Calculated properties

In3AlPSb3 [R3m] / PET-OMat-S (machine-learned potential) / average volume per atom 26 Å³ per atom
HfMo2TiO8 [P2/m] / SevenNet-l3i5 (machine-learned potential) / average volume per atom 12 Å³ per atom
ReWS2Se2 [P3m1] / PBE+D3(BJ) / average volume per atom 18 Å³ per atom
HfNbTi2Si4 [Pmmm] / PET-OMat-S (machine-learned potential) / average volume per atom 16 Å³ per atom
MgGe2ZrO5 [P3m1], ε_biax = +0.75% in the (0001) plane / rVV10 / average volume per atom 15 Å³ per atom
Mg2VO4 [Fd-3m], spins ferromagnetic / r²SCAN / average volume per atom 10 Å³ per atom
CuSn4 [Ccce], ε_biax = +1.5% in the (010) plane / r²SCAN / average volume per atom 24 Å³ per atom
Ba2FeVO6 [Pmm2], -1.6% [100] uniaxial strain / MACE-MPA-0 (machine-learned potential) (remark: doubtful: it relaxed to a cell whose proportions differ from the given one's by over 8%) / average volume per atom 14 Å³ per atom
MgZnW2O8 [P2] / MACE-MPA-0 (machine-learned potential) / average volume per atom 12 Å³ per atom
YIn2AlO6 [R3], -0.8% [0001] uniaxial strain / SCAN / average volume per atom 12 Å³ per atom
HfZr2SiO8 [I-4], P = 20 GPa / PET-OMAD-S (machine-learned potential) / average volume per atom 10 Å³ per atom
PbAl2ZrO6 [P4/mmm] / PBEsol / average volume per atom 10 Å³ per atom
Si2GeO6 [C222], +1% biaxial strain in the (001) plane / PBE / average volume per atom 15 Å³ per atom
NbMoCo6 [P-6m2], -0.75% uniaxial strain along [0001] / PET-OMat-S (machine-learned potential) / average volume per atom 12 Å³ per atom
LuPdIn [P-62m], ε_biax = +2% in the (0001) plane / PET-MAD-S 1.6 (machine-learned potential) / average volume per atom 21 Å³ per atom
rhombohedral LiNbO3 [R3c] / PET-MAD-S 1.6 (machine-learned potential) / average volume per atom 11 Å³ per atom; vs expt.: volume = 10.62 Å³/atom (300 K, diffraction)